DFT results

Compound & Space group & Case & Functional & Remark & V/N [Å³/atom] & lab value \\
\hline
Ti4Hf4CN7 & Amm2 & at 20 GPa & DFT-PBEsol & - & 9.9 & - \\
Cd3Hg2S2Te3 & Cm & - & PET-OMat-S (machine-learned potential) & - & 32.2 & - \\
Cu4S2SeTe & R3m, rhombohedral & - & DFT-PBEsol & - & 19.6 & - \\
tantalum niobium nitride TaNb4N5 & P-6m2, hexagonal & +2.4% (11-20) biaxial strain & DFT-PBEsol & - & 11.0 & - \\
GeO4Si & C2, monoclinic & - & rigid-ion Morse (force field) & doubtful & 19.1 & - \\
lithium gallium chloride LiGaCl4 & C2/m, monoclinic & +1.5% axial strain in the [010] direction & PET-OMat-S+D3(BJ) (machine-learned potential) & - & 21.2 & - \\
barium zirconium titanium oxide Ba2ZrTiO6 & Pmm2, orthorhombic & 6 GPa & rigid-ion Morse (force field) & doubtful & 13.4 & - \\
zirconium tin sulfide ZrSn2S6 & P-3m1, trigonal & 3 GPa & rev-vdW-DF2 & - & 21.1 & - \\
CFeO2Sr & P4/mmm, tetragonal & +0.75% axial strain in the [001] direction & RPBE & - & 12.5 & - \\
AsGaIn2N2 & Imm2, orthorhombic & - & DFT-r2SCAN & - & 17.5 & - \\
barium titanium tin oxide Ba2TiSnO6 & P4/mmm, tetragonal & -1% (001) biaxial strain & SevenNet-l3i5 (machine-learned potential) & - & 13.7 & - \\
CoPt2Ni3Si6 & P4mm & +1% biaxial strain in the (001) plane & DFT-PBEsol & - & 12.6 & - \\
hafnium rhodium germanide HfRhGe & P-62m, hexagonal & -3% (0001) biaxial strain & PET-OMat-S (machine-learned potential) & - & 16.2 & - \\
iridium platinum silicide IrPtSi2 & P21/m, monoclinic & +2% (010) biaxial strain & MACE-MPA-0 (machine-learned potential) & - & 15.1 & - \\
C8Si7Ta & R3m, rhombohedral & - & DFT-r2SCAN & - & 10.8 & - \\
cadmium zinc selenide Cd3Zn2Se5 & R3m, rhombohedral & +1.5% (11-20) biaxial strain & DFT-PBEsol & - & 26.2 & - \\
titanium yttrium scandium oxide Ti2YScO6 & P3m1, trigonal & 1.5 GPa & DFT-PBE & - & 11.3 & - \\
indium aluminum oxide InAlO3 & Cm, monoclinic & -1% (010) biaxial strain & MACE-MPA-0 (machine-learned potential) & - & 11.6 & - \\
As2In4NP & Cm, monoclinic & +1% (001) biaxial strain & PET-MAD-S 1.6 (machine-learned potential) & - & 24.2 & - \\
barium calcium vanadium oxide BaCaVO4 & I4mm, tetragonal & +1.5% (100) biaxial strain & PET-OMat-S (machine-learned potential) & - & 14.8 & - \\
Lu2Ru3Fe3Si4 & P2/m & - & DFT-PBEsol & - & 14.4 & - \\
gallium nitride GaN & P63/mmc, hexagonal & - & GFN1-xTB (tight binding) & - & 11.3 & GaN (P63mc): volume = 11.52 Å³/atom (diffraction) \\
β-HgS & F-43m & - & r2SCAN+rVV10 & - & 25.8 & volume = 25.05 Å³/atom (diffraction) \\
rocksalt HfN & Fm-3m, cubic & - & r2SCAN+rVV10 & - & 11.4 & volume = 11.53 Å³/atom (diffraction) \\